DFT results

We ran PBEsol on Fe3Ni5 (R-3m) (+0.8% biaxial strain in the (0001) plane) and found that its volume per atom is 11 Å³/atom.
When rhombohedral Pd2 Se3 (No. 166) (at 1 GPa) is calculated with r²SCAN+rVV10, the volume per atom is 19 Å³/atom.
In experiments on Ba1 Cu2 O2 (I41/amd), the volume is 16.48 Å³/atom (diffraction). We ran PBEsol on tetragonal Ba1 Cu2 O2 (No. 141) and found that its volume per atom is 16 Å³/atom.
In experiments on SiS2 (I-42d) at ambient pressure, the volume is 21.34 Å³/atom (diffraction). We ran LDA on CdI2-type SiS₂ (at 4 GPa) and found that its volume per atom is 16 Å³/atom.
When orthorhombic Ni3 Sc1 Zr2 (No. 71) is calculated with PBEsol, the volume per atom is 16 Å³/atom.
When unstrained Ag1 Al1 O2 (P63/mmc) is measured, the volume is 11.09 Å³/atom (diffraction). When hexagonal Ag1 Al1 O2 (No. 194) (-1.2% biaxial strain in the (11-20) plane) is calculated with MS0, the volume per atom is 11 Å³/atom.
We ran r2SCAN on monoclinic Bi2 Cl1 S4 Tl1 (No. 12) (at 1.5 GPa) and found that its volume per atom is 24 Å³/atom.
When hexagonal Ga2 Mo1 (No. 180) (+0.75% biaxial strain in the (0001) plane) is calculated with PET-OMat-S (machine-learned potential), the volume per atom is 18 Å³/atom.
When monoclinic Cu2 Ni3 Sn2 (No. 12) (at 9 GPa) is calculated with vdW-DF2, the volume per atom is 16 Å³/atom.
When hexagonal Au1 In3 Pd5 (No. 193) (at 2.5 GPa) is calculated with PBEsol, the volume per atom is 16 Å³/atom.
As measured, Ba1 O3 Ru1 (R-3m) has a volume of 13.78 Å³/atom (diffraction). When monoclinic Ba1 O3 Ru1 (No. 11) is calculated with MACE-MPA-0 (machine-learned potential), the volume per atom is 15 Å³/atom.
In the lab, Sn (I41/amd) at ambient pressure shows a volume of 27.06 Å³/atom (298 K, diffraction). When bcc Sn (No. 229) (at 1.5 GPa) is calculated with r2SCAN, the volume per atom is 26 Å³/atom.
When rhombohedral C1 Hf1 Si1 W1 (No. 160) is calculated with SOGGA11, the volume per atom is 15 Å³/atom.
When CH4N2Se (P21212) (at 2 GPa) is calculated with PET-OMat-S+D3(BJ) (machine-learned potential), the volume per atom is 10 Å³/atom.
In experiments on unstrained C3H5N9 (P-1), the volume is 9.92 Å³/atom (150 K, diffraction). We ran rVV10 on triclinic C₃H₅N₉ (No. 2) (-1% biaxial strain in the (001) plane) and found that its volume per atom is 10 Å³/atom.
When Au3Bi (Pmmn) is calculated with HSE06, the volume per atom is 21 Å³/atom.